DFT results

Compound	Symmetry	Case	experiment	Functional	Remark	Result
monoclinic cadmium zinc telluride (Cd2ZnTe3)	Pm, monoclinic	-	-	PBEsol	-	calculated width of the largest electronic gap close to EF 0.723 eV; calculated occupied-unoccupied gap 0.723 eV
orthorhombic IrPTe	Pbca, orthorhombic	-	-	TASK	-	calculated width of the largest electronic gap close to EF 1.260 eV; calculated occupied-unoccupied gap 1.260 eV
tetragonal ordered Ge0.4Si0.6	I-4m2, tetragonal	-	-	r2SCAN	-	calculated width of the largest electronic gap close to EF 0.643 eV; calculated occupied-unoccupied gap 0.643 eV
monoclinic Cd2Zn2Se3Te	Cm, monoclinic	Br dopant on a Se site (site 1 of 6), substitution level 1/12	-	HSE06	-	calculated width of the largest electronic gap close to EF 1.404 eV; calculated occupied-unoccupied gap 0.000 eV
wurtzite GaAs	P6_3mc, hexagonal	Pt dopant on a Ga site, 4.17% Pt doping	GaAs (phase not stated): band gap 1.42 eV (approximate, undoped)	HSE06	doubtful: the moment doesn't fit the electron count, so bands are partly filled on this k-mesh	calculated width of the largest electronic gap close to EF 0.356 eV; calculated occupied-unoccupied gap 0.000 eV; net spin magnetic moment per cell 1.25 μB; maximum spin magnetic moment on a single atom 0.365 μB
triclinic PoS	P1, triclinic	neutral O in an interstitial position, 24-atom supercell	-	HSE12s	-	calculated width of the largest electronic gap close to EF 0.894 eV; calculated occupied-unoccupied gap 0.894 eV
tetragonal silver cadmium gallium telluride (AgCd2GaTe4)	I-42m, tetragonal	-	-	GW (G₀W₀@r2SCAN)	-	calculated width of the largest electronic gap close to EF 1.204 eV; calculated occupied-unoccupied gap 1.204 eV
rhombohedral scandium gallium oxide (ScGaO3)	R3, rhombohedral	Ti dopant on a Sc site (site 1 of 2), substitution level 1/8	-	DD-RSH-CAM	doubtful	calculated width of the largest electronic gap close to EF 4.507 eV
monoclinic Bi2Sb2Se3Te3	C2/m, monoclinic	neutral F in an interstitial position, 30-atom supercell	-	r2SCAN+D3(BJ)-ATM	-	calculated width of the largest electronic gap close to EF 0.604 eV; calculated occupied-unoccupied gap 0.000 eV
orthorhombic Pb5S3SeTe	Imm2, orthorhombic	-	-	TM	-	calculated width of the largest electronic gap close to EF 0.298 eV; calculated occupied-unoccupied gap 0.298 eV
trigonal molybdenum zinc indium fluoride (MoZnInF6)	P312, trigonal	-	-	HSE06	-	calculated width of the largest electronic gap close to EF 3.756 eV; calculated occupied-unoccupied gap 3.756 eV; maximum spin magnetic moment on a single atom 2.002 μB
Mg2Cd2Se3Te	Cm	neutral Cd interstitial, 32-atom cell	-	GAM	-	calculated width of the largest electronic gap close to EF 0.753 eV; calculated occupied-unoccupied gap 0.573 eV
monoclinic InAl3AsSb3	Pm, monoclinic	Ga dopant on an Al site (next to 1 As and 3 Sb), substitution level 1/12	-	DD-PBE0+SOC	-	calculated width of the largest electronic gap close to EF 0.484 eV; calculated occupied-unoccupied gap 0.484 eV
triclinic VS2N3Br2	P-1, triclinic	neutral Xe in an interstitial position, 32-atom supercell	-	B1WC	-	calculated width of the largest electronic gap close to EF 1.673 eV; calculated occupied-unoccupied gap 1.673 eV
trigonal Hg2Zn4S5Se	P3m1, trigonal	neutral Zn vacancy (site 2 of 4), 36-atom supercell	-	LDA	-	calculated width of the largest electronic gap close to EF 0.392 eV; calculated occupied-unoccupied gap 0.000 eV
trigonal CaMg2PBi	P3m1, trigonal	-	-	HSE06	-	calculated width of the largest electronic gap close to EF 1.205 eV; calculated occupied-unoccupied gap 1.205 eV
tetragonal rubidium silver carbide (RbAgC2)	P4/mmm, tetragonal	Cs dopant on a Rb site, substitution level 1/8	-	PBEsol+D3(BJ)	-	calculated width of the largest electronic gap close to EF 2.537 eV; calculated occupied-unoccupied gap 2.537 eV
orthorhombic cadmium mercury zinc selenide (Cd3Hg3Zn2Se8)	Cmm2, orthorhombic	neutral Se vacancy (next to 3 Hg and 1 Zn), 32-atom supercell	-	HISS+SOC	-	calculated width of the largest electronic gap close to EF 1.452 eV; calculated occupied-unoccupied gap 1.452 eV
monoclinic potassium aluminum niobium oxide (KAl2NbO6)	C2/c, monoclinic	-	-	HSE06	-	calculated width of the largest electronic gap close to EF 5.736 eV; calculated occupied-unoccupied gap 5.736 eV
rhombohedral Sr2NH	R-3m, rhombohedral	-	-	HSE06	-	calculated width of the largest electronic gap close to EF 2.764 eV; calculated occupied-unoccupied gap 2.764 eV
NaAlF4	P21/m	Zn substituting for Al, 1 in 4	-	PBEsol+U	-	calculated width of the largest electronic gap close to EF 6.633 eV; calculated occupied-unoccupied gap 0.000 eV
In2S3	R-3c	Pt substituting for In, 1 in 12	undoped In2S3 (I41/amd): band gap 2.12 eV (powder, optical characterisation)	vdW-DF-C09	-	calculated width of the largest electronic gap close to EF 0.541 eV; calculated occupied-unoccupied gap 0.000 eV
InAl5Sb6	Pm	neutral Al vacancy (site 5 of 5), 24-atom cell	-	LDA	-	calculated width of the largest electronic gap close to EF 0.784 eV; calculated occupied-unoccupied gap 0.000 eV
tetragonal francium magnesium hydride (Fr2MgH4)	I4/mmm, tetragonal	neutral native H interstitial, 35-atom supercell	-	LDA	-	calculated width of the largest electronic gap close to EF 2.212 eV; calculated occupied-unoccupied gap 0.186 eV